Simulation summary

crystal & space group & case & method & remark & result & observed \\
\hline
hexagonal Ga3Zr5C & P63/mcm & - & DFT (r2SCAN) & - & calculated band gap 0.00 eV & - \\
hexagonal Ni5Ge2 & P63cm & point defect P_i & DFT (r2SCAN) & with one Ge atom pushed out of its site & volume that one added P atom takes up 9.9 Å³ & - \\
Ca2MgBi2 & Cmc21 & - & r2SCAN+rVV10 & - & volume 31.0 Å³/atom & - \\
orthorhombic Sn4Cu4Y3 & Immm & - & r2SCAN+rVV10 & - & bulk modulus 92 GPa & - \\
cubic V2Zn2O7 & Fd-3m & - & DFT (r2SCAN) & - & bulk modulus 192 GPa & V2Zn2O7 (C2/c): bulk modulus = 58 GPa (powder, synchrotron XRD under pressure) \\
triclinic Ta8Zr7CaC16 & P-1 & - & DFT (r2SCAN) & - & energy of formation -0.82 eV/atom & - \\
tetragonal InNi2Sc2(001) & P4/mbm & non-spin-polarized & DFT (r2SCAN) & - & surface energy 1.57 J/m2 & - \\
tetragonal AgSrLiSiS4(100) & I-4 & - & DFT (r2SCAN) & - & surface energy 0.42 J/m2 & - \\
Hg4SiSe6 & Cc & - & r2SCAN+rVV10 & - & volume 26.4 Å³/atom & volume = 25.87 Å³/atom (diffraction) \\
tetragonal Al2Sr3O6 & I4/mmm & - & DFT (r2SCAN) & - & shear modulus 76 GPa; Young's modulus 191 GPa & - \\
epsilon-InSe & - & - & hybrid DFT (HSE06) & - & calculated band gap 1.15 eV & band gap = 1.31 eV (4 K, near-band-edge photoluminescence peak) \\
tetragonal HfHoN2 & P4/mmm & - & DFT (r2SCAN) & - & bulk modulus 230 GPa & - \\
monoclinic Ta12AlGd3O36(010) & Cm & - & DFT (r2SCAN) & - & ionization energy 6.50 eV & - \\
B19 RhMo(001) & - & - & RPA, on RPBE's structures & - & adsorption energy of CO in the RPA -1.08 eV & - \\
Zn2SiO4-III & - & point defect Mn_Zn & the study of a defect in HSE06 (in r2SCAN's lattice) & - & defect's donor level by HSE06, below the conduction-band bottom 3.45 eV; defect's deepest level by HSE06, from the nearer band edge 1.25 eV & - \\
wurtzite-derived MoZn3N4 & - & start: r²SCAN & GW (G0W0 from r2SCAN) & - & calculated band gap 3.33 eV & - \\
MoGeAs & C2/m & (001) surface & DFT (r2SCAN) & on (001), nearest to As and Mo & barrier to splitting gaseous H2 in r2SCAN 0.144 eV & - \\
monoclinic Ni4Li3SbO8 & C2/m & - & hybrid DFT (HSE06) & - & calculated band gap 3.28 eV & - \\
monoclinic ordered SnTe0.75Se0.25(10-1) & P2/c & - & the study of adsorption in HSE06 (starting from r2SCAN+rVV10's structures) & - & adsorption energy of S by HSE06 0.81 eV & - \\
monoclinic AlBi3S6 & P21/m & - & r2SCAN+rVV10 & - & energy of formation -0.59 eV/atom & - \\
tetragonal GaAg2BSe4(102) & I-4 & - & DFT (r2SCAN) & - & surface energy 0.33 J/m2 & - \\
monoclinic NbYSr2O6 & P21/c & - & hybrid DFT (HSE06) & - & calculated band gap 4.89 eV & band gap = 3.9 eV (powder, diffuse reflectance) \\
Y6Bi17NbO36 & P1 & (101) surface & DFT (r2SCAN) & perhaps lowered by a distortion & surface energy 0.58 J/m2 & - \\
cubic IrMoTi2 & Fm-3m & - & DFT (r2SCAN) & - & net moment 0.00 μB/atom & - \\